DFT results

DFT (PBE) gives L10 GaMn in P4/mmm (spins ferromagnetic) a density of states N(E) averaged over approximately EF ± 0.4 eV of 0.504 states/eV per atom, a spin polarization near EF of -30.46 % and a largest single-site spin moment (m_max) of 2.429 μ_B. DFT (PBEsol) predicts that MoNW in I41md (+2% uniaxial strain along [110]) has a ⟨ε⊥⟩ of -0.630 %. GFN1-xTB (tight binding) predicts that SiGe in Pmna (-3% biaxial strain in the (001) plane, other dimensions held) has a strain energy per atom of 25.46 meV per atom and a mean biaxial stress (tension positive) of -6.349 GPa. DFT-LDA predicts that Co3Li2NbO8 in R-3m has an electron effective mass m* of 1.22 m₀. DFT (PBE) gives Ge2HfO8Ti in Pm (+2.4% uniaxial strain along [010], other dimensions held) (remark: doubtful) an electron effective mass m* of 4.59 m₀. Stillinger-Weber (force field) gives ordered CdSe0.5S0.5 in P-4m2 a K0 of 57 GPa. DFT (PBE) gives a sheet of ZrTiSn2S8 (+1.5% biaxial strain in its plane) an electron effective mass m* of 1.05 m₀. MACE-MPA-0 (machine-learned potential) gives AlCu3In2O6 in C2/m (+1.5% biaxial strain in the (010) plane) a strain energy per atom of 5.052 meV per atom and a mean biaxial stress (tension positive) of 4.097 GPa. DFT (PBE) predicts that SnGe3C4 in Pm has a V/N of 13.7 Å³/atom. DFT (PBEsol) gives bcc Fe in Im-3m a magnetization M of 2.09 μB/atom. When Fe (Im-3m) is measured, the saturation moment per atom is 2.2 μB (bulk). DFT (PBE) predicts that CaGa5 in F-43m (at 0.5 GPa) has an electronic density of states at the Fermi level N(EF) of 0.596 states/eV per atom. DFT (PBEsol) predicts that PbFCl-type BaBrF (remark: without LO-TO splitting) has a highest-frequency Γ mode without LO–TO splitting of 262 cm⁻¹. MACE-MPA-0 (machine-learned potential) gives S5Ta2 in Pmmn (remark: doubtful: it relaxed to a cell whose proportions differ from the given one's by over 8%) a V/N of 30.4 Å³/atom. DFT (PBE) gives 4H-silicon carbide in P63mc (+1.5% biaxial strain in the (0001) plane, other dimensions held) an electron effective mass m* of 0.35 m₀. When unstrained SiC (4H, P63mc) is measured, the electron mass is 0.36 m_e (300 K). DFT-LDA predicts that boron nitride (BN) in P-6m2 (+3% biaxial strain in the (0001) plane) has a strain energy per atom of 51.27 meV per atom and a mean biaxial stress (tension positive) of 30.13 GPa. PET-MAD-S 1.6 (machine-learned potential) gives N4NbTa2Ti in R3m (at 6 GPa) a V/N of 10.2 Å³/atom. HSE06@PBE predicts that A-type Y2O3 in P-3m1 (+2% biaxial strain in the (10-10) plane, other dimensions held) has a theoretical direct gap Eg,dir of 6.057 eV. Measurements on unstrained Y2O3 (Ia-3) find a band gap of 5.6 eV (approximate). PET-OMat-S (machine-learned potential) predicts that O4SiZr in P-4m2 (at 3 GPa) has a V/N of 10.3 Å³/atom. As measured, O4SiZr (I41/amd) at ambient pressure has a volume of 10.99 Å³/atom (diffraction). PBE+D3(BJ) gives AgInCl4 in C2/m a K0 of 19 GPa. MACE-MPA-0 (machine-learned potential) gives PdPt5GeSi5 in Pmm2 a C44 of 64.35 GPa, a polycrystalline Poisson's ratio ν (Hill average) of 0.337, a speed of sound (longitudinal, polycrystalline) of 4.659 km s⁻¹, a polycrystalline transverse sound velocity of 2.310 km s⁻¹ and an elastic-constant Debye temperature TD of 315.3 K. MACE-MPA-0 (machine-learned potential) gives Al3LuO9Sc2 in Cmmm a ΔEf of -3.11 eV/atom. DFT (PBE) predicts that ordered Ge1.5Si1.5N4 in R3 (+2.4% biaxial strain in the (10-10) plane, other dimensions held) (remark: doubtful) has a hole effective mass (harmonic mean over directions) of 1.323 m₀ and a strain energy per atom of 19.33 meV per atom. r2SCAN meta-GGA gives CaMnS3 in P63mc (on the lattice of SrMnS3) (remark: doubtful) a density of states N(E) averaged over approximately EF ± 0.2 eV of 0.089 states/eV per atom and a spin polarization near EF of -27.44 %. DFT (PBEsol) predicts that strontium zirconate (SrZrO3) in Cmcm has a ΔEf of -3.41 eV/atom. Experimentally, SrZrO3 (Pnma) has a formation enthalpy of -1767.3 kJ/mol, or -3.6634 eV/atom (298 K). SCAN predicts that N6Nb4TiZr in C2 (at 9 GPa) has a density of states N(E) averaged over approximately EF ± 0.4 eV of 0.345 states/eV per atom. DFT-LDA predicts that B2Ga4N3P3 in P3m1 (at 6 GPa) has a V/N of 12.0 Å³/atom. DFT-LDA predicts that BST50 (BaSrTi2O6) in Amm2 (+0.75% uniaxial strain along [001]) has an electron effective mass m* of 0.61 m₀. PBEsol+D3(BJ) gives B1 potassium iodide (-1.5% uniaxial strain along [110]) a V/N of 39.8 Å³/atom. As measured, unstrained KI (Fm-3m) has a volume of 44.09 Å³/atom (diffraction). PBE+D3(BJ) gives hcp In in P63/mmc a density of states N(E) averaged over approximately EF ± 0.4 eV of 0.472 states/eV per atom and an energy relative to the R-3m phase of -0.81 meV per atom. SevenNet-0 (machine-learned potential) predicts that BaSrHf2O6 in P4/mmm has a V/N of 14.5 Å³/atom. DFT (PBE) gives ordered SnS1.75Se0.25 in R3m a cell length a of 7.533 angstrom, a lattice parameter c of 18.23 angstrom, a theoretical density of 4.328 g/cm³, an average nearest-neighbour interatomic distance of 2.612 angstrom, a shortest Sn–X distance (X in the first shell) of 2.601 angstrom and a longest Sn–X distance (X = first-shell neighbor) of 2.721 angstrom. r2SCAN meta-GGA predicts that lanthanum disilicide (LaSi2) in P4332 has a density of states N(E) averaged over approximately EF ± 0.4 eV of 0.681 states/eV per atom.